First-principles data

Task: estimate the G0W0 with spin-orbit coupling result for orthorhombic NaInBr4 (P212121, No. 19).
Answer: calculated electronic band gap 5.10 eV

Q: What does DFT-HSE06 give for rhombohedral Bi2Sn3Te2S4 (R-3m, No. 166)?
A: The calculated electronic band gap is 0.26 eV.

Q: What does HSEsol give for tetragonal Ag8Mg16InAl7Te32 (I-42m, No. 121)?
A: The calculated electronic band gap is 2.48 eV.

Task: estimate the DFT-r2SCAN result for Zr4PS5 (F222).
Answer: calculated electronic band gap 0.00 eV

Task: estimate the DFT-HSE06 result for triclinic Zr15ReO32 (P1, No. 1).
Answer: calculated electronic band gap 3.16 eV

Task: estimate the DFT-HSE06 result for orthorhombic SnF2.
Answer: calculated electronic band gap 4.23 eV

Task: estimate the DFT-HSE06 result for rhombohedral Bi2CuFeO6 (R3, No. 146).
Answer: calculated electronic band gap 1.41 eV

Task: estimate the DFT-HSE06 result for cubic In7AlSb8 (F-43m, No. 216).
Answer: calculated electronic band gap 0.49 eV

Q: What does DFT-HSE06 give for Na2PdF5 (C2/c)?
A: The calculated electronic band gap is 3.27 eV.

Task: estimate the an optimally tuned hybrid with spin-orbit coupling result for CaAl2Si2-type BaCd2As2 (P-3m1, No. 164).
Answer: calculated electronic band gap 0.80 eV
When BaCd2As2 (P-3m1) is measured, the band gap is 0.73 eV (powder, photoluminescence).

Q: What does r2SCAN+rVV10 give for tetragonal GeAsTe2 (P4/mmm, No. 123)?
A: The calculated electronic band gap is 0.00 eV.

Q: What does DFT-r2SCAN give for Bi3InO6 (R-3)?
A: The calculated electronic band gap is 2.70 eV.

Q: What does G0W0 with spin-orbit coupling give for defect chalcopyrite ZnAl2Se4?
A: The calculated electronic band gap is 3.85 eV.
When ZnAl2Se4 (I-4) is measured, the band gap is 3.52 eV (13 K, optical energy gap).

Task: estimate the DFT-HSE06 result for rhombohedral Sr6YAl(BO3)6 (R-3, No. 148).
Answer: calculated electronic band gap 6.82 eV

Task: estimate the r2SCANh result for tetragonal Ga2SnTe (I-42d, No. 122).
Answer: calculated electronic band gap 0.75 eV

Q: What does DFT-HSE06 give for orthorhombic KGeON (Pca21, No. 29)?
A: The calculated electronic band gap is 4.55 eV.

Task: estimate the DFT-HSE06 result for foordite (SnNb2O6).
Answer: calculated electronic band gap 2.65 eV
Experiment gives SnNb2O6 (C2/c) an optical gap of 2.3 eV (powder, diffuse reflectance).

Task: estimate the DFT-HSE06 result for trigonal BaTa2O6 (P-31m, No. 162).
Answer: calculated electronic band gap 5.96 eV
Measurements on BaTa2O6 (orthorhombic) find a band gap of 4.1 eV.

Task: estimate the DFT-HSE06 result for rhombohedral Mg3MoO6 (R-3, No. 148).
Answer: calculated electronic band gap 3.82 eV

Task: estimate the evGW0 result for triclinic Na3SnO3(NH2) (P-1, No. 2).
Answer: calculated electronic band gap 5.45 eV

Q: What does DFT-HSE06 give for La2O2Se (P-3m1)?
A: The calculated electronic band gap is 3.34 eV.

Q: What does r2SCAN+rVV10 give for triclinic Cd3W(H2PO3)8·4H2O (P1, No. 1)?
A: The calculated electronic band gap is 0.52 eV.

Q: What does QSGW give for wolframite-type ScNbO4 (P2/c)?
A: The calculated electronic band gap is 6.63 eV.
Measurements on it find a band gap of 4.8 eV (monoclinic wolframite-type, powder, UV-vis diffuse reflectance).

Task: estimate the r2SCAN+rVV10 result for monoclinic ZnIn2SeS3 (P2/m, No. 10).
Answer: calculated electronic band gap 1.64 eV

Task: estimate the DFT-r2SCAN result for ZnAl2 (P-3m1).
Answer: calculated electronic band gap 0.00 eV

Q: What does DFT-HSE06 give for tetragonal Li2BaSnTe4 (I-42m, No. 121)?
A: The calculated electronic band gap is 1.22 eV.

Task: estimate the DFT-HSE06 result for OsAl31Sb8As24 (Cm).
Answer: calculated electronic band gap 0.71 eV

Task: estimate the DFT-HSE06 result for orthorhombic Sr2Ta2O7 (Cmcm, No. 63).
Answer: calculated electronic band gap 4.46 eV
Measurements on it find a band gap of 4.6 eV (powder).

Q: What does DFT-r2SCAN give for tetragonal TiV2 (I4/mmm, No. 139)?
A: The calculated electronic band gap is 0.00 eV.

Task: estimate the DFT-HSE06 result for monoclinic K2Zn3O4 (C2/c, No. 15).
Answer: calculated electronic band gap 3.06 eV

Q: What does DFT-HSE06 give for orthorhombic HgCd2Se2S (Cmc21, No. 36)?
A: The calculated electronic band gap is 1.20 eV.

Q: What does r2SCAN+U+rVV10 give for rhombohedral AlVO3 (R-3, No. 148)?
A: The calculated electronic band gap is 1.36 eV.